compound & symmetry & system & functional & remark & result & measured \\
\hline
Hg1 O2 Pb1 & R$\bar{3}$m, rhombohedral & - & HSE06 & - & calculated least direct gap 2.78 eV & - \\
B2 PdAl & Pm$\bar{3}$m, cubic & - & PBEsol & - & net moment 0.00 μB/atom & - \\
As2 Ba4 O1 & I4mm, tetragonal & - & r2SCAN+rVV10 & - & net moment 0.00 μB/atom & - \\
SrB2S4 & R-3 & - & r2SCAN & - & energy of formation -1.09 eV/atom & - \\
TaB2Se4 & P3m1 & - & r2SCAN & the magnetic order is undecided & largest atomic moment 0.34 μB; magnetisation 0.06 T; size of the spin polarisation at Fermi level 22 %; lead of parallel spins over the best other order 0.0 meV per magnetic atom & - \\
Br2 Cl1 Rb1 & Pnma, orthorhombic & - & r2SCAN+rVV10 & - & net moment 0.00 μB/atom & - \\
Ge1 I2 Y2 & R$\bar{3}$m, rhombohedral & - & r2SCAN+rVV10 & - & hole mass in the heaviest direction 9.10 mₑ; holes' distance to the next band at their edge 0.00 eV; electrons' least distance to the next band, among the states near their edge 2.36 eV; holes' least distance to the next band, among the states near their edge 0.00 eV; distance from the electrons' edge to the other spin's 0.00 eV; distance from the holes' edge to the other spin's 0.00 eV & - \\
KPt2S3 & R-3m & - & r2SCAN & - & electronic permittivity 7.69 & - \\
full-Heusler Ru$_{2}$VGa & - & - & r2SCAN & - & root-mean-square Fermi velocity 4.16 10⁵ m/s & - \\
Ni4 Si1 Sr1 & P$\bar{6}$m2, hexagonal & - & r2SCAN & - & volume 14.3 Å³/atom & - \\
beta-PbO & - & - & G0W0@r2SCAN (with r2SCAN's spin-orbit coupling added) & - & calculated least direct gap by G0W0 with spin-orbit coupling 3.28 eV; calculated excess of the least direct gap over the band gap by G0W0 with spin-orbit coupling 0.25 eV & - \\
C3 Hf1 Nb2 & P$\bar{3}$m1, trigonal & wavelength: 633, thickness: 10 & PBEsol & - & yellowness b* -3; chroma C* 7; share of sunlight that a flat surface absorbs 46 %; transmittance of daylight through a film 10 nm thick 46 %; width of the hyperbolic range of photon energy 0.00 eV; contrast of the reflectance between polarisations at 633 nm 2 points & - \\
In3 Ni2 & P$\bar{3}$m1, trigonal & - & a learned potential, at 300 K with vibrations, on a structure that the potential relaxed and DFT didn't & - & volume at 300 K with vibrations by a learned potential 17.62 Å³ per atom & volume 17.65 Å³/atom (diffraction) \\
N2 Se1 Th2 & P$\bar{3}$m1, trigonal & - & r2SCAN & - & volume 20.3 Å³/atom & - \\
Cl1 I1 In2 Te2 & Pm, monoclinic & - & r2SCAN+rVV10 & - & energy of formation -0.67 eV/atom & - \\
Mo1 O6 Te1 & P$\bar{1}$, triclinic & - & r2SCAN & - & net moment 0.00 μB/atom & - \\
N3 Ta1 Zn2 & Cmc2$_{1}$, orthorhombic & temperature: 300, grain: 20 & PBEsol & - & lattice thermal conductivity in its best direction at 300 K by the Boltzmann equation in PBEsol 23.57 W/(m K); lattice thermal conductivity in its worst direction at 300 K by the Boltzmann equation in PBEsol 20.73 W/(m K); ratio of the best direction's lattice thermal conductivity to the worst's at 300 K by the Boltzmann equation in PBEsol 1.14; mean lattice thermal conductivity with one isotope of each element at 300 K by the Boltzmann equation in PBEsol 22.87 W/(m K); mean width of the phonons, as a share of their frequency, at 300 K by the Boltzmann equation in PBEsol 0.8 %; free path beyond which half of the heat is carried at 300 K by the Boltzmann equation in PBEsol 117.5 nm & - \\
Ge1 Li2 O5 Ti1 & Pmn2$_{1}$, orthorhombic & - & r2SCAN & - & volume 10.7 Å³/atom & - \\
B6 O10 Sr1 & Cm, monoclinic & - & r2SCAN+rVV10 & - & density 2.12 g/cm³; energy above competing phases 116 meV/atom; cohesive energy 6.69 eV/atom & - \\
H1 Li2 Na1 Pd4 & I4mm, tetragonal & - & r2SCAN & - & volume 13.2 Å³/atom & - \\
In1 O3 Y1 & P6$_{3}$cm, hexagonal & - & r2SCAN & - & change of the mean refractive index with pressure -1.31 10⁻³ per GPa; largest stress-optic coefficient 3.52 per TPa; largest acousto-optic figure of merit for longitudinal sound 0.63 10⁻¹⁵ s³/kg; largest Brillouin figure n⁷p²/ρv 10.1 10⁻⁹ m² s/kg & - \\
CdSb-type ZnSb & - & - & r2SCAN+rVV10 & - & net moment 0.00 μB/atom & - \\
Al5 Mo1 & R32, rhombohedral & - & r2SCAN & - & energy above competing phases 7 meV/atom & - \\
Hg1 O2 Sr1 & R$\bar{3}$m, rhombohedral & - & HSE06 & - & net moment 0.00 μB/atom & - \\
hexagonal Pd$_{2}$Si & - & - & LDA & - & energy of formation -0.77 eV/atom & formation enthalpy -240 kJ/mol (298 K) \\
Ba3 Pt4 Sb2 & P$\bar{6}$2m, hexagonal & - & r2SCAN+rVV10, for the best-conducting or the mean polarisation & above a zero of ε1 at 1.80 eV that is too damped to count & energy of the lowest plasmon for the best-conducting or the mean polarisation 3.67 eV & - \\
TlPb2BiTe4 & C2/m & - & derived from perturbation theory for the dielectric response (r2SCAN) & - & largest principal refractive index 4.97; mean Born charge of Bi 7.59 e & - \\
K2 Mo3 O10 & C2/c, monoclinic & - & r2SCAN+rVV10 & - & net moment 0.00 μB/atom & - \\
Hf2 Ir3 N1 Zr3 & P6$_{3}$/mcm, hexagonal & pH: 7 & a Pourbaix diagram (r2SCAN, with tabulated energies of ions and oxides) & - & driving force to decompose in water at pH 7 and 1.23 V 5.75 eV per atom; share of its atoms other than O and H that dissolve or leave as gas at pH 7 and 1.23 V 11 %; volume of the solids with oxygen that it turns into at pH 7 and 1.23 V, over its own 1.8 & - \\
Li7 Mo2 Ni1 O10 & P1, triclinic & - & r2SCAN+U & - & volume 8.9 Å³/atom & - \\
Bi1 Cs2 H2 In1 & Imm2, orthorhombic & - & r2SCAN+rVV10 with independent particles and r2SCAN+rVV10's gap & - & electronic permittivity by independent particles 6.96; spread of the onset of absorption between polarisations 0.39 eV & - \\
ZrPt2Zn & Fm-3m & - & r2SCAN & - & net moment 0.00 μB/atom & - \\